DFT results

formula & space group & system & theory & result & observed \\
\hline
Na₃Lu₃Te₂O₁₂ & P1 & - & a learned potential, which relaxed it where DFT didn't & volume, as a learned potential alone relaxes it 12.22 Å³ per atom; formation energy, as a learned potential alone relaxes it -2.529 eV per atom; energy above rivals, as a learned potential alone relaxes it 7 meV per atom & - \\
LiSc₂Al & Fm3̄m & - & PBE & energy of formation -0.23 eV per atom & - \\
BaCuCrS₃ & Cmcm & - & r²SCAN, quasi-harmonic to first order & mean linear thermal expansion at 300 K by r2SCAN 15.0 10⁻⁶/K; mean linear thermal expansion from 300 to 1000 K by r2SCAN 15.9 10⁻⁶/K; mean Grüneisen parameter at 300 K by r2SCAN 1.57; thermal pressure coefficient at 300 K by r2SCAN 2.99 MPa/K & - \\
CaMnBr4 & Fdd2 & - & a study of an altermagnet's splitting in HSE06 (with r²SCAN+U+rVV10's k-mesh correction) & mean altermagnetic splitting in HSE06 0.035 eV & - \\
SnTe (tin monotelluride) & Pnma & - & rev-vdW-DF2 & density 6.38 g/cm³; energy above competing phases 26 meV/atom; states at Fermi level 0.01 per eV per atom & SnTe (rock salt, Fm-3m): density 6.44 g/cm³ (300 K) \\
CeTi3N5 & Cmcm & - & PBE & volume 10.9 Å³ per atom & - \\
LiCuO₂ & Fd3̄m & - & r2SCAN & largest atomic moment 1.01 μB; magnetisation 0.68 T & - \\
WSI & F4̄3m & - & r²SCAN+rVV10 & net moment 0.00 μB per atom & - \\
LaRhSn & P-62m & - & r2SCAN & density 8.66 g/cm³; cohesive energy 5.15 eV/atom; states at Fermi level 0.831 per eV per atom & - \\
Ba₂Sr₂Os₂O₉ & P321 & - & r2SCAN & energy of formation -2.32 eV per atom & - \\
PbLa₂NiO₆ & P2₁/c & - & r2SCAN & largest atomic moment 1.60 μB; magnetisation 0.00 T; lead of parallel spins over the best other order -18.4 meV per magnetic atom & - \\
LiMg₂B & P3̄m1 & - & r2SCAN & volume 17.0 Å³ per atom & - \\
Ni₂₁Ru₂B₆ & Fm3̄m & - & PBEsol & largest atomic moment 0.66 μB; magnetisation 0.16 T; size of the spin polarisation at Fermi level 6 %; lead of parallel spins over the best other order 10 meV per magnetic atom & - \\
Cs₃Ra₂SbBr₄ & R3̄m & - & r²SCAN+rVV10 & volume 46.4 Å³ per atom & - \\
Ga₅Al(BO₃)₆ & P1̄ & gap: G0W0, wavelength: 265, thickness: 500 & r²SCAN with independent particles and G0W0's gap, at long wavelengths & long-wave refractive index by independent particles 1.74; long-wave birefringence by independent particles 0.081 & - \\
SrHgSiS₄ & I4̄ & - & r2SCAN & volume 24.1 Å³ per atom & - \\
LaVS₃ & Pnma & - & r²SCAN+rVV10 & volume 19.7 Å³ per atom & - \\
PH₃S & P1̄ & - & r²SCAN+D4 & energy of formation -0.07 eV per atom & - \\
Zr2TiBi3 & P63/mmc & - & HSE06 & theoretical band gap 0.00 eV & - \\
rhombohedral potassium hexafluoroarsenate & - & compare: mixture & PBE & volume in PBE 15.73 Å³ per atom; formation energy in PBE -2.417 eV per atom & volume 14.17 Å³/atom (291 K, diffraction) \\
Mn2TlSbTe & I41md & - & r2SCAN & energy of formation -0.34 eV per atom & - \\
K₇LiSi₈ & Pa3̄ & - & r2SCAN & volume 30.5 Å³ per atom & - \\
TlMgPS₄ & I222 & gap: HSE06, wavelength: 589, thickness: 500 & an independent-particle absorption spectrum (r²SCAN+rVV10, shifted to HSE06's gap) & theoretical height of the onset of absorption above the band gap 0.27 eV; spread of the onset of absorption between polarisations 0.15 eV; absorption coefficient at 589 nm 0.00 per μm; limiting solar efficiency of a film 500 nm thick 0.1 %; refractive index at 589 nm 2.32; birefringence at 589 nm 0.042 & - \\
Ba6MgIrZn & Immm & no spin & r2SCAN & volume 42.7 Å³ per atom & - \\